ordered NbAs0.5P0.5 in Imm2, #44, -1% (100) biaxial strain by MACE-MPA-0 (machine-learned potential) -> energy relative to the unstrained cell 3.631 meV/atom, mean in-plane stress, positive in tension -3.593 GPa
cubic SrRuO3 in Pm-3m, #221 by r2SCAN meta-GGA -> density of states within about 0.2 eV of the Fermi level 0.238 states/eV per atom, spin polarisation near the Fermi level -60.88 %, largest spin moment on one atom 1.603 μB; vs experimental value: SrRuO3 (Pnma): ordered moment 1.4 μB (for Ru, neutron powder diffraction)